gallium telluride, 2D sheet, lattice fixed to that of GaSe by r²SCAN → ionization potential 4.66 eV
Ir<sub>2</sub>NiCuAl<sub>4</sub> (Cmmm) by GGA-PBEsol → ΔH<sub>f</sub> -0.67 eV atom⁻¹
zinc blende magnesium sulfide by r2SCAN+D4 → G<sub>Hill</sub> 21.15 GPa, Young's modulus E in the Hill approximation 56.99 GPa, elastic stiffness constant C<sub>11</sub> 77.24 GPa, elastic stiffness constant C<sub>12</sub> 54.87 GPa, elastic stiffness constant C<sub>44</sub> 32.35 GPa
BiSbTe<sub>3</sub> (R3m) by LDA → K<sub>0</sub> 42 GPa
MgLu<sub>2</sub>O<sub>4</sub> (I4/mmm) by MACE-MPA-0 (machine-learned potential) → volume 11.5 Å^3/atom
Re<sub>3</sub>P (I-42m) by GGA-PBEsol → electronic DOS in a window of about ±0.4 eV centered on the Fermi energy 0.606 states/eV per atom
ordered In<sub>0.5</sub>Al<sub>0.5</sub>Sb (P-4m2), P = 4 GPa by r²SCAN → ΔV/V -6.656 %
nickel (Im-3m), P = 4.5 GPa by SevenNet-0 (machine-learned potential) → volume 10.6 Å^3/atom; vs lab value: Ni (Fm-3m) at ambient pressure: volume = 10.94 Å³/atom (293 K, diffraction)
CdZnS2 (R3m) by HSE → calculated E<sub>g</sub> (direct) 2.392 eV
Ba<sub>2</sub>VSbO<sub>6</sub> (P4/mmm) by MACE-MPA-0 (machine-learned potential) → G<sub>Hill</sub> 72.50 GPa, Young's modulus E in the Hill approximation 183.2 GPa, elastic stiffness constant C<sub>11</sub> 226.4 GPa, elastic stiffness constant C<sub>12</sub> 90.95 GPa, elastic stiffness constant C<sub>13</sub> 88.93 GPa, elastic stiffness constant C<sub>33</sub> 178.9 GPa
MnFe<sub>4</sub> (I4/mmm) by PET-OMat-S (machine-learned potential) → elastic stiffness constant C<sub>44</sub> 110.6 GPa, Poisson's ratio (Voigt–Reuss–Hill average) 0.168, polycrystalline longitudinal elastic wave velocity v<sub>l</sub> 4.045 km s⁻¹, shear sound speed (polycrystalline) 2.555 km s⁻¹, elastic-constant Debye temperature T<sub>D</sub> 375.5 K
YCl3 (P63/m) by GGA-PBEsol → CBM effective mass 1.16 m₀
Cr<sub>4</sub>GaTlC<sub>2</sub> (P-6m2) by r²SCAN → calculated bandgap energy 0.00 eV
CdZnW<sub>2</sub>O<sub>8</sub> (P2) by GGA-PBEsol (remark: doubtful) → directionally averaged hole effective mass (harmonic mean) 1.123 m₀
SnSi3C4 (Amm2), +1.5% uniaxial strain along [001] by revPBE → strain energy 2.097 meV per atom, uniaxial stress (tension positive) 3.834 GPa
Ti<sub>4</sub>Hf<sub>2</sub>CN (P-3m1) by r²SCAN → density 7.925 g/cm3, average distance from each atom to its closest neighbor 2.348 angstrom, unit cell dimension a 3.049 angstrom, lattice constant c 14.95 angstrom, average distance from the Hf site to its 12 nearest neighbors 3.080 angstrom
Te<sub>6</sub>O<sub>11</sub>Br<sub>2</sub> (Cmcm), [001]–[010] shear strain: +1.5% by GGA-PBE → directionally averaged hole effective mass (harmonic mean) 1.223 m₀, strain energy 0.186 meV per atom, shearing stress 0.235 GPa
B<sub>4</sub>N<sub>3</sub>P (Cm) by GGA-PBEsol → volume 7.3 Å^3/atom
HFeO<sub>2</sub> (C2/c) by HSE → calculated bandgap energy 3.15 eV
lithium metatitanate (Immm) by GGA-PBEsol → volume 8.5 Å^3/atom; vs lab value: Li2TiO3 (C2/c): volume = 8.86 Å³/atom (diffraction)
hexagonal yttrium orthoaluminate (P6<sub>3</sub>/mmc) by GGA-PBEsol → calculated E<sub>g</sub> (direct) 3.967 eV
Rb<sub>2</sub>ZnSeSO<sub>6</sub> (R-3m) by GGA-PBE → CBM effective mass 0.59 m₀
indium(I) selenide (Pn-3m) by PBEsol+U → calculated bandgap energy 0.00 eV
In<sub>2</sub>Ga<sub>2</sub>SbBi<sub>3</sub> (Pm), -3.6% (001) biaxial strain, out-of-plane dimension fixed by WC (remark: doubtful) → electronic DOS in a window of about ±0.2 eV centered on the Fermi energy 0.295 states/eV per atom